Computed values

PET-OMAD-S (machine-learned potential) run on Ba2LaNbS6 (space group C2/m), -0.8% (001) biaxial strain finished: V/N = 26 Å3/atom
SevenNet-l3i5 (machine-learned potential) run on ScY2AlO6 (space group R3) finished: Hill shear modulus = 68.55 GPa, Hill-averaged Young's modulus = 179.4 GPa, elastic tensor component C11 = 284.7 GPa, elastic tensor component C12 = 140.2 GPa, elastic tensor component C13 = 102.4 GPa, elastic tensor component C33 = 190.5 GPa
PBE+rVV10L run on ScGe2SbTe5 (space group P3m1), +1% (0001) biaxial strain finished: computed min. direct gap = 0.408 eV
r2SCAN meta-GGA run on GeC (space group P3m1) finished: V/N = 12 Å3/atom
DFT (PBE) run on IrCo3GeSi3 (space group R3), external pressure of 5 GPa finished: lowest optical-branch frequency at the BZ center (negative for an imaginary mode) = 136.2 cm⁻¹
DFT-LDA run on PbHgSe2 (space group R3m) finished: computed min. direct gap = 0.376 eV
r2SCAN meta-GGA run on In2Al2As3Bi (space group Pm) finished: electron effective mass m* = 0.04 m_e
PET-OMAD-S (machine-learned potential) run on LiLaTi2O6 (space group I-42m), at 6 GPa finished: V/N = 11 Å3/atom
DFT (PBE) run on InGaSbI (space group P3m1) finished: electronic DOS in a window of about ±0.2 eV centered on the Fermi energy = 0.367 states/eV per atom
GLLB-SC run on PtSe2, sheet, +2.4% uniaxial strain in its plane, at right angles to a shortest lattice vector finished: hole effective mass (harmonic mean over directions) = 1.348 m_e
DFT (PBE) run on RuPtCu2Al8 (space group C2), (001) in-plane biaxial strain of +1%, no out-of-plane cell relaxation finished: electronic DOS in a window of about ±0.4 eV centered on the Fermi energy = 0.461 states/eV per atom, strain energy per atom = 2.341 meV/atom, mean in-plane stress σ_∥ (positive = tensile) = 2.404 GPa
PBE+D3(BJ) run on WSnS4 (space group P-6m2) (remark: without LO-TO splitting) finished: highest phonon wavenumber at q = 0 (without LO–TO splitting) = 403 cm⁻¹
PW91 run on Nb3V3As2 (space group R32), +1.6% [11-20] uniaxial strain (remark: doubtful) finished: electronic DOS in a window of about ±0.2 eV centered on the Fermi energy = 0.568 states/eV per atom
DFT (PBE) run on LuScTa2Se8 (space group Cm), +3% (010) biaxial strain finished: computed min. direct gap = 0.918 eV
r2SCAN meta-GGA run on PdTe2, two-dimensional structure, -1% in-plane biaxial strain finished: lowest optical-branch frequency at the BZ center (negative for an imaginary mode) = 65.32 cm⁻¹
PET-OMat-S (machine-learned potential) run on CoPt2NiSi4 (space group Pm), +1.5% biaxial strain in the (001) plane finished: strain energy per atom = 5.313 meV/atom, mean in-plane stress σ_∥ (positive = tensile) = 4.141 GPa
DFT (PBEsol) run on Cu2InAlO4 (space group P-3m1), -1.6% (0001) biaxial strain finished: a-axis length = 3.020 Å, cell length c = 11.63 Å, density = 6.020 g/cm3, average nearest-neighbor distance = 1.891 Å, shortest bond length from Al to its first coordination sphere = 1.970 Å, maximum first-shell bond length around aluminum = 1.970 Å
HSEsol run on LaBiAl2O6 (space group I-42m) finished: computed bandgap = 3.6 eV
DFT (PBEsol) run on lacunar spinel Mo4GaSe8, +2.4% (110) biaxial strain finished: computed bandgap = 0.0 eV
RPBE run on RuB2-type OsB2 finished: V/N = 9 Å3/atom [experiment: volume = 9.18 Å³/atom (diffraction)]
PW91 run on FeSn2 (space group Fmmm), +2% [001] uniaxial strain finished: total magnetic moment per atom = 0.0 Bohr magnetons per atom
DFT (PBE) run on Pb2SSe, two-dimensional structure (remark: doubtful) finished: conduction band minimum below the vacuum level = 3.0 eV
PET-MAD-S 1.6+D3(BJ) (machine-learned potential) run on HfTiAs2Br2, two-dimensional structure, +4% in-plane biaxial strain finished: strain energy per atom = 26.02 meV/atom, average in-plane stress (tensile positive) = 2.320 N/m
DFT (PBE) run on Zr2Ti3N5 (space group R-3m), (0001) in-plane biaxial strain of +1%, no out-of-plane cell relaxation finished: average nearest-neighbor distance = 2.195 Å, shortest bond length from Ti to its first coordination sphere = 2.169 Å, maximum first-shell bond length around titanium = 2.185 Å